DFT-HSE06 run on ordered Ga₀.₇₅Al₀.₂₅N (Pm, no. 6) finished: HSE06 maximum zone-center phonon frequency without the non-analytical term correction = 724 cm-1, dS/dΩ of the strongest Raman line within 150–450 cm⁻¹ (HSE06) = 3.8 10⁻⁹ per cm and steradian, total Raman dS/dΩ (HSE06, non-LO modes, 150–450 cm⁻¹) = 16.0 10⁻⁹ per cm and steradian, Raman area ratio A_peak/A_total (strongest peak within 150–450 cm⁻¹ over full spectrum, HSE06) = 3 %
DFT-HSE06 run on K2 S7 Sb4 (C2/c, no. 15) finished: HSE06 maximum zone-center phonon frequency without the non-analytical term correction = 353 cm-1, dS/dΩ of the strongest Raman line within 150–450 cm⁻¹ (HSE06) = 1427.2 10⁻⁹ per cm and steradian, total Raman dS/dΩ (HSE06, non-LO modes, 150–450 cm⁻¹) = 3832.7 10⁻⁹ per cm and steradian, Raman area ratio A_peak/A_total (strongest peak within 150–450 cm⁻¹ over full spectrum, HSE06) = 17 %, wavenumber of the most intense Raman band in the 150–450 cm⁻¹ region at the HSE06 level = 340 cm-1
DFT-HSE06 run on stannite CuZn2InS4 (I-42m) finished: HSE06 maximum zone-center phonon frequency without the non-analytical term correction = 335 cm-1, IR intensity of the strongest mode (HSE06) = 943 km/mol per formula unit, volume-normalised total infrared band strength at the HSE06 level = 12.48 km/mol per Å³, HSE06 intensity of the strongest IR band as a share of the total IR intensity = 46 %, frequency ω of the mode with the highest IR intensity at the HSE06 level = 260 cm-1
DFT-HSE06 run on BiScO4 (P2/c) finished: HSE06 maximum zone-center phonon frequency without the non-analytical term correction = 700 cm-1, IR intensity of the strongest mode (HSE06) = 984 km/mol per formula unit, volume-normalised total infrared band strength at the HSE06 level = 80.19 km/mol per Å³, HSE06 intensity of the strongest IR band as a share of the total IR intensity = 16 %
DFT-HSE06 run on As1 Ga1 S1 Zn1 (R3m, no. 160) finished: HSE06 maximum zone-center phonon frequency without the non-analytical term correction = 310 cm-1, IR intensity of the strongest mode (HSE06) = 382 km/mol per formula unit, volume-normalised total infrared band strength at the HSE06 level = 12.72 km/mol per Å³, HSE06 intensity of the strongest IR band as a share of the total IR intensity = 35 %
DFT-HSE06 run on Be1 Cu1 Ga1 Se3 (Cm, no. 8) finished: HSE06 maximum zone-center phonon frequency without the non-analytical term correction = 522 cm-1, dS/dΩ of the strongest Raman line within 150–450 cm⁻¹ (HSE06) = 1338.5 10⁻⁹ per cm and steradian, total Raman dS/dΩ (HSE06, non-LO modes, 150–450 cm⁻¹) = 2967.9 10⁻⁹ per cm and steradian, Raman area ratio A_peak/A_total (strongest peak within 150–450 cm⁻¹ over full spectrum, HSE06) = 37 %, wavenumber of the most intense Raman band in the 150–450 cm⁻¹ region at the HSE06 level = 206 cm-1
DFT-HSE06 run on Cd3 Hg1 Te4 (I4̄2m, no. 121) finished: HSE06 maximum zone-center phonon frequency without the non-analytical term correction = 149 cm-1, IR intensity of the strongest mode (HSE06) = 457 km/mol per formula unit, volume-normalised total infrared band strength at the HSE06 level = 3.74 km/mol per Å³, HSE06 intensity of the strongest IR band as a share of the total IR intensity = 43 %, frequency ω of the mode with the highest IR intensity at the HSE06 level = 128 cm-1
DFT-HSE06 run on Ni2 O8 Te3 (C2/c, no. 15) finished: HSE06 maximum zone-center phonon frequency without the non-analytical term correction = 776 cm-1, IR intensity of the strongest mode (HSE06) = 1133 km/mol per formula unit, volume-normalised total infrared band strength at the HSE06 level = 50.33 km/mol per Å³, HSE06 intensity of the strongest IR band as a share of the total IR intensity = 12 %
DFT-HSE06 run on O1 Se1 Zn2 (I4̄2d, no. 122) finished: HSE06 maximum zone-center phonon frequency without the non-analytical term correction = 455 cm-1, IR intensity of the strongest mode (HSE06) = 882 km/mol per formula unit, volume-normalised total infrared band strength at the HSE06 level = 28.77 km/mol per Å³, HSE06 intensity of the strongest IR band as a share of the total IR intensity = 46 %, frequency ω of the mode with the highest IR intensity at the HSE06 level = 404 cm-1
DFT-HSE06 run on Ba2MgGe2O7 (P-421m) finished: HSE06 maximum zone-center phonon frequency without the non-analytical term correction = 853 cm-1, IR intensity of the strongest mode (HSE06) = 1348 km/mol per formula unit, volume-normalised total infrared band strength at the HSE06 level = 31.62 km/mol per Å³, HSE06 intensity of the strongest IR band as a share of the total IR intensity = 22 %, frequency ω of the mode with the highest IR intensity at the HSE06 level = 319 cm-1
DFT-HSE06 run on popovite (Cu₅O₂(AsO₄)₂) finished: HSE06 maximum zone-center phonon frequency without the non-analytical term correction = 870 cm-1, IR intensity of the strongest mode (HSE06) = 1301 km/mol per formula unit, volume-normalised total infrared band strength at the HSE06 level = 45.93 km/mol per Å³, HSE06 intensity of the strongest IR band as a share of the total IR intensity = 14 %, frequency ω of the mode with the highest IR intensity at the HSE06 level = 781 cm-1
DFT-HSE06 run on Ca1 Co1 Nd1 O4 (I4mm, no. 107) finished: HSE06 maximum zone-center phonon frequency without the non-analytical term correction = 661 cm-1, IR intensity of the strongest mode (HSE06) = 1900 km/mol per formula unit, volume-normalised total infrared band strength at the HSE06 level = 76.04 km/mol per Å³, HSE06 intensity of the strongest IR band as a share of the total IR intensity = 31 %, frequency ω of the mode with the highest IR intensity at the HSE06 level = 661 cm-1
DFT-HSE06 run on Li5 Ni3 O10 Ti2 (P1̄, no. 2) finished: HSE06 maximum zone-center phonon frequency without the non-analytical term correction = 708 cm-1, Raman scattering efficiency of the strongest peak above 50 cm⁻¹ (HSE06) = 3618.1 10⁻⁹ per cm and steradian, total Raman scattering efficiency above 50 cm⁻¹ (HSE06, LO modes excluded) = 8300.2 10⁻⁹ per cm and steradian, area of the most intense Raman band as a percentage of the total spectral area (HSE06) = 44 %, ω of the strongest Raman mode in HSE06 = 552 cm-1
DFT-HSE06 run on In2 P4 Sn1 Zn1 (I4̄2m, no. 121) finished: HSE06 maximum zone-center phonon frequency without the non-analytical term correction = 358 cm-1, IR intensity of the strongest mode (HSE06) = 1374 km/mol per formula unit, volume-normalised total infrared band strength at the HSE06 level = 14.74 km/mol per Å³, HSE06 intensity of the strongest IR band as a share of the total IR intensity = 48 %, frequency ω of the mode with the highest IR intensity at the HSE06 level = 306 cm-1
DFT-HSE06 run on InGaTe3 (Cc) finished: HSE06 maximum zone-center phonon frequency without the non-analytical term correction = 226 cm-1, IR intensity of the strongest mode (HSE06) = 151 km/mol per formula unit, volume-normalised total infrared band strength at the HSE06 level = 4.40 km/mol per Å³, HSE06 intensity of the strongest IR band as a share of the total IR intensity = 20 %, frequency ω of the mode with the highest IR intensity at the HSE06 level = 170 cm-1
DFT-HSE06 run on Ca1 O6 Pb1 Ti2 (Pmc2₁, no. 26) finished: HSE06 maximum zone-center phonon frequency without the non-analytical term correction = 844 cm-1, IR intensity of the strongest mode (HSE06) = 3528 km/mol per formula unit, volume-normalised total infrared band strength at the HSE06 level = 144.38 km/mol per Å³, HSE06 intensity of the strongest IR band as a share of the total IR intensity = 21 %, frequency ω of the mode with the highest IR intensity at the HSE06 level = 144 cm-1
DFT-HSE06 run on layered LiCoO2 (R-3m) finished: HSE06 maximum zone-center phonon frequency without the non-analytical term correction = 632 cm-1, Raman scattering efficiency of the strongest peak above 50 cm⁻¹ (HSE06) = 234.2 10⁻⁹ per cm and steradian, total Raman scattering efficiency above 50 cm⁻¹ (HSE06, LO modes excluded) = 317.8 10⁻⁹ per cm and steradian, area of the most intense Raman band as a percentage of the total spectral area (HSE06) = 74 %, ω of the strongest Raman mode in HSE06 = 628 cm-1 [measured: highest zone-centre phonon 595 cm⁻¹ (rhombohedral layered, Raman spectroscopy)]
DFT-HSE06 run on Li3Zn3Ti6O16 (P21) finished: HSE06 maximum zone-center phonon frequency without the non-analytical term correction = 745 cm-1, IR intensity of the strongest mode (HSE06) = 2449 km/mol per formula unit, volume-normalised total infrared band strength at the HSE06 level = 100.65 km/mol per Å³, HSE06 intensity of the strongest IR band as a share of the total IR intensity = 8 %, frequency ω of the mode with the highest IR intensity at the HSE06 level = 316 cm-1
DFT-HSE06 run on La2 Mn1 O6 Zn1 (R3̄, no. 148) finished: HSE06 maximum zone-center phonon frequency without the non-analytical term correction = 716 cm-1, IR intensity of the strongest mode (HSE06) = 2512 km/mol per formula unit, volume-normalised total infrared band strength at the HSE06 level = 84.52 km/mol per Å³, HSE06 intensity of the strongest IR band as a share of the total IR intensity = 25 %, frequency ω of the mode with the highest IR intensity at the HSE06 level = 427 cm-1
DFT-HSE06 run on Al3 Ga1 O6 (R3̄, no. 148) finished: HSE06 maximum zone-center phonon frequency without the non-analytical term correction = 825 cm-1, IR intensity of the strongest mode (HSE06) = 3212 km/mol per formula unit, volume-normalised total infrared band strength at the HSE06 level = 92.16 km/mol per Å³, HSE06 intensity of the strongest IR band as a share of the total IR intensity = 40 %, frequency ω of the mode with the highest IR intensity at the HSE06 level = 552 cm-1
DFT-HSE06 run on O5 Sr1 V2 (Pmmn, no. 59) finished: HSE06 maximum zone-center phonon frequency without the non-analytical term correction = 986 cm-1, Raman scattering efficiency of the strongest peak above 50 cm⁻¹ (HSE06) = 235.2 10⁻⁹ per cm and steradian, total Raman scattering efficiency above 50 cm⁻¹ (HSE06, LO modes excluded) = 937.9 10⁻⁹ per cm and steradian, area of the most intense Raman band as a percentage of the total spectral area (HSE06) = 25 %, ω of the strongest Raman mode in HSE06 = 986 cm-1
DFT-HSE06 run on ZnGaPS (R3m) finished: HSE06 maximum zone-center phonon frequency without the non-analytical term correction = 375 cm-1, IR intensity of the strongest mode (HSE06) = 447 km/mol per formula unit, volume-normalised total infrared band strength at the HSE06 level = 15.94 km/mol per Å³, HSE06 intensity of the strongest IR band as a share of the total IR intensity = 35 %
DFT-HSE06 run on Fe1 O10 P2 Ti2 (P2₁/c, no. 14) finished: HSE06 maximum zone-center phonon frequency without the non-analytical term correction = 1164 cm-1, Raman scattering efficiency of the strongest peak above 50 cm⁻¹ (HSE06) = 874.9 10⁻⁹ per cm and steradian, total Raman scattering efficiency above 50 cm⁻¹ (HSE06, LO modes excluded) = 1837.2 10⁻⁹ per cm and steradian, area of the most intense Raman band as a percentage of the total spectral area (HSE06) = 48 %, ω of the strongest Raman mode in HSE06 = 721 cm-1
DFT-HSE06 run on F4 Ga2 Mn1 O2 (P4₂/mnm, no. 136) finished: HSE06 maximum zone-center phonon frequency without the non-analytical term correction = 757 cm-1, IR intensity of the strongest mode (HSE06) = 972 km/mol per formula unit, volume-normalised total infrared band strength at the HSE06 level = 35.29 km/mol per Å³, HSE06 intensity of the strongest IR band as a share of the total IR intensity = 27 %, frequency ω of the mode with the highest IR intensity at the HSE06 level = 604 cm-1
DFT-HSE06 run on Al1 Cu2 Ga1 O4 (P3̄m1, no. 164) finished: HSE06 maximum zone-center phonon frequency without the non-analytical term correction = 803 cm-1, IR intensity of the strongest mode (HSE06) = 1963 km/mol per formula unit, volume-normalised total infrared band strength at the HSE06 level = 55.69 km/mol per Å³, HSE06 intensity of the strongest IR band as a share of the total IR intensity = 42 %, frequency ω of the mode with the highest IR intensity at the HSE06 level = 454 cm-1
DFT-HSE06 run on Cd1 Ni2 O4 (I4₁/amd, no. 141) finished: HSE06 maximum zone-center phonon frequency without the non-analytical term correction = 711 cm-1, IR intensity of the strongest mode (HSE06) = 2100 km/mol per formula unit, volume-normalised total infrared band strength at the HSE06 level = 50.64 km/mol per Å³, HSE06 intensity of the strongest IR band as a share of the total IR intensity = 54 %, frequency ω of the mode with the highest IR intensity at the HSE06 level = 542 cm-1
DFT-HSE06 run on Cd3 O8 V2 (Cmce, no. 64) finished: HSE06 maximum zone-center phonon frequency without the non-analytical term correction = 914 cm-1, Raman scattering efficiency of the strongest peak above 50 cm⁻¹ (HSE06) = 233.6 10⁻⁹ per cm and steradian, total Raman scattering efficiency above 50 cm⁻¹ (HSE06, LO modes excluded) = 734.9 10⁻⁹ per cm and steradian, area of the most intense Raman band as a percentage of the total spectral area (HSE06) = 32 %, ω of the strongest Raman mode in HSE06 = 891 cm-1
DFT-HSE06 run on palmierite-type Ba₃Nb₂O₈ finished: HSE06 maximum zone-center phonon frequency without the non-analytical term correction = 875 cm-1
DFT-HSE06 run on delafossite CuCrO₂ finished: HSE06 maximum zone-center phonon frequency without the non-analytical term correction = 714 cm-1, IR intensity of the strongest mode (HSE06) = 1616 km/mol per formula unit, volume-normalised total infrared band strength at the HSE06 level = 48.69 km/mol per Å³, HSE06 intensity of the strongest IR band as a share of the total IR intensity = 76 %, frequency ω of the mode with the highest IR intensity at the HSE06 level = 499 cm-1 [measured: highest zone-centre phonon 703 cm⁻¹ (3-layer polytype, powder, Raman)]
DFT-HSE06 run on NaCl-type SrTe finished: HSE06 maximum zone-center phonon frequency without the non-analytical term correction = 115 cm-1, IR intensity of the strongest mode (HSE06) = 315 km/mol per formula unit, volume-normalised total infrared band strength at the HSE06 level = 4.19 km/mol per Å³, HSE06 intensity of the strongest IR band as a share of the total IR intensity = 100 %, frequency ω of the mode with the highest IR intensity at the HSE06 level = 115 cm-1
DFT-HSE06 run on Ge1 Mn1 O4 Zn1 (Pnma, no. 62) finished: HSE06 maximum zone-center phonon frequency without the non-analytical term correction = 783 cm-1, IR intensity of the strongest mode (HSE06) = 553 km/mol per formula unit, volume-normalised total infrared band strength at the HSE06 level = 46.38 km/mol per Å³, HSE06 intensity of the strongest IR band as a share of the total IR intensity = 14 %
DFT-HSE06 run on Cr1 Fe1 Mg1 O4 (Imma, no. 74) finished: HSE06 maximum zone-center phonon frequency without the non-analytical term correction = 681 cm-1, IR intensity of the strongest mode (HSE06) = 1061 km/mol per formula unit, volume-normalised total infrared band strength at the HSE06 level = 69.25 km/mol per Å³, HSE06 intensity of the strongest IR band as a share of the total IR intensity = 21 %